Computed values

| crystal | symmetry | system | lab value | method | remark | result |
|---|---|---|---|---|---|---|
| rhombohedral GaIn<sub>3</sub>As<sub>2</sub>Sb<sub>2</sub> | R3m | - | - | DFT (LDA) | - | formation energy -0.1 eV/atom |
| cubic nickel disilicide (NiSi<sub>2</sub>) | Fm-3m | (001) plane strained biaxially by +2.4%, remaining dimensions unchanged | - | MACE-MPA-0 (machine-learned potential) | - | lowest optical phonon at the zone centre (negative if imaginary) 235.0 cm⁻¹ |
| monoclinic LaPb<sub>2</sub>PS<sub>6</sub> | C2/m | - | - | PET-MAD-S 1.6 (machine-learned potential) | - | shear modulus (Hill average) 11.98 GPa; Young's modulus (Hill average) 33.38 GPa; Poisson's ratio (Hill average) 0.393; longitudinal speed of sound in a polycrystal 3.564 km/s; transverse speed of sound in a polycrystal 1.495 km/s; elastic Debye temperature 174.3 K |
| trigonal Mo<sub>3</sub>WS<sub>4</sub>Se<sub>4</sub> | P3m1 | - | - | r²SCAN+D3(BJ) | - | lattice constant a 3.234 Å; lattice constant c 25.35 Å; density 6.623 g/cm³; mean distance to the nearest neighbour 2.456 Å; shortest distance from Mo to its first shell of neighbours 2.407 Å; longest distance from Mo to its first shell of neighbours 2.520 Å |
| cubic perovskite lead metastannate | Pm-3m | P = 4 GPa | PbSnO3 (Fd-3m) at ambient pressure: volume 15.39 Å³/atom (diffraction) | DFT-PBE | - | volume 14 Å³/atom |
| hexagonal In<sub>2</sub>SbBr | P-6m2 | - | - | PBEsol+D3(BJ) | doubtful: it includes the strain energy of another functional's geometry | formation energy 0.0 eV/atom |
| Zr3V3C4 | P3m1 | - | - | PET-OMat-S (machine-learned potential) | - | lowest optical phonon at the zone centre (negative if imaginary) -51.87 cm⁻¹ |
| wurtzite ZnS | P63mc | started as wurtzite | volume 19.81 Å³/atom (diffraction) | DFT (r2SCAN) | - | volume 20 Å³/atom |
| monoclinic Cr<sub>3</sub>KO<sub>8</sub> | C2/m | spin-polarized, FM | Cr3KO8 (C2/m): volume 14.85 Å³/atom (diffraction) | DFT-PBE | - | volume 16 Å³/atom |
| orthorhombic B<sub>2</sub>Al<sub>3</sub>P<sub>2</sub>As<sub>3</sub> | Imm2 | - | - | revPBE+D3(BJ) | - | electron effective mass 0.36 m_e |
| trigonal Ge<sub>5</sub>Si<sub>7</sub> | P3m1 | biaxial ε<sub>∥</sub> = -1.5%, (10-10) plane | - | DFT-PBE | - | energy relative to the unstrained cell 5.755 meV/atom; mean in-plane stress, positive in tension -2.830 GPa |
| RuCo2NiSi4 | R-3m | - | - | DFT-PBE | - | lattice constant a 4.005 Å; lattice constant c 19.75 Å; density 7.081 g/cm³; mean distance to the nearest neighbour 2.420 Å |
| monoclinic Zn<sub>2</sub>HgCdS<sub>4</sub> | Cm | P = 1.5 GPa | - | PBE0@PBE | - | computed smallest direct gap 2.595 eV |
| awaruite (FeNi<sub>3</sub>) | - | - | saturation moment per atom 1.2 μB (Cu3Au type, ordered, approximate) | DFT-PBEsol | - | magnetic moment 1.2 μB/atom |
| cubic BaZrO3 | Pm-3m | -2.4% uniaxial strain along [110] | unstrained BaZrO3 (Pm-3m): volume 14.73 Å³/atom (diffraction) | vdW-DF-cx | - | volume 15 Å³/atom |
| monoclinic ordered Si<sub>1.5</sub>Ge<sub>1.5</sub>N<sub>4</sub> | Pm | biaxial ε<sub>∥</sub> = +0.75%, (010) plane | - | DFT-PBEsol | - | mean in-plane stress, positive in tension 3.490 GPa |
| monoclinic Nb<sub>4</sub>Ta<sub>3</sub>N<sub>7</sub> | C2/m | P = 3 GPa | - | DFT-PBEsol | - | volume 10 Å³/atom |
| tetragonal CuRbO | I4/mmm | - | - | RPBE | doubtful | hole mass (harmonic mean over directions) 5.001 m_e |
| TiSeTe | - | 2D sheet | - | DFT (LDA) | - | computed smallest direct gap 0.578 eV |
| Sn3MoS8 | P-6m2 | - | - | r²SCAN+D3(BJ)-ATM+SOC | - | formation energy -0.4 eV/atom |
| ScGe<sub>2</sub>SbS<sub>5</sub> | - | 2D sheet, biaxial in-plane strain ε = +0.5% | - | SCAN | doubtful | electron affinity 5.7 eV |
| ceria (cerium dioxide) | - | (001) plane strained biaxially by +1%, remaining dimensions unchanged | - | DFT-PBEsol | - | mean distance to the nearest neighbour 2.353 Å; shortest distance from O to its first shell of neighbours 2.353 Å; longest distance from O to its first shell of neighbours 2.353 Å |
| SnSi7C8 | Pm | - | - | DFT (LDA) | - | electron effective mass 0.34 m_e |
| ordered SnS<sub>1.5</sub>Se<sub>0.5</sub> | - | 2D sheet | - | PBE0@PBE | - | computed smallest direct gap 2.596 eV |
| cubic InKCs<sub>2</sub>I<sub>6</sub> | Fm-3m | biaxial ε<sub>∥</sub> = -1.2%, (001) plane | - | DFT (r2SCAN) | - | energy relative to the unstrained cell 1.514 meV/atom; mean in-plane stress, positive in tension -0.398 GPa |
| B2 InY | Pm-3m | - | - | DFT-PBEsol | - | density of states within about 0.2 eV of the Fermi level 0.493 states/eV per atom; mean Fermi velocity 4.247 10⁵ m/s |
| orthorhombic V<sub>2</sub>Cr<sub>4</sub>O<sub>13</sub> | Fmmm | - | - | PBE+U | - | volume 12 Å³/atom |
| alpha-germanium telluride | - | - | a = 4.19, c = 10.6 Å (rhombohedrally distorted NaCl type), density 6.2 g/cm³ (rhombohedral, low-temperature, experimental density) | DFT-PBE | - | lattice constant a 4.218 Å; lattice constant c 10.85 Å; density 5.967 g/cm³; mean distance to the nearest neighbour 2.849 Å |
| A15 Nb<sub>3</sub>Si | - | - | - | DFT-PBE | - | shear modulus (Hill average) 81.39 GPa; Young's modulus (Hill average) 212.4 GPa; elastic constant C11 317.6 GPa; elastic constant C12 113.6 GPa; elastic constant C44 69.96 GPa; Poisson's ratio (Hill average) 0.305 |
| tetragonal CdTeMoO<sub>6</sub> | P-42<sub>1</sub>m | biaxial ε<sub>∥</sub> = +1.2%, (001) plane | unstrained CdTeMoO6 (tetragonal, P-421m): band gap 3.59 eV | HSE06@PBE | - | computed smallest direct gap 4.748 eV |
| orthorhombic Sn<sub>4</sub>Au | Ccce | - | - | rSCAN | - | density of states within about 0.2 eV of the Fermi level 0.375 states/eV per atom |
| trigonal Ga<sub>2</sub>InScO<sub>6</sub> | P-3m1 | biaxial ε<sub>∥</sub> = +1%, (0001) plane | - | hybrid DFT (HSE06) | - | computed smallest direct gap 3.912 eV |